r²SCAN predicts that orthorhombic NiV2 (Fmmm) (+1% biaxial strain in the (010) plane) has a mean atomic volume of 12.2 Å³/atom. GGA-PBEsol gives hexagonal AlNaSbH (P63mc) a mean atomic volume of 21.9 Å³/atom. r2SCAN+D4+SOC gives rhombohedral Al2Ga5As4Sb3 (R3m) a mean atomic volume of 25.1 Å³/atom. DFT-LDA predicts that rhombohedral stannic selenide (SnSe2) (R-3m) has a mean atomic volume of 25.0 Å³/atom. Experimentally, SnSe2 (P-3m1) has a volume of 25.73 Å³/atom (diffraction).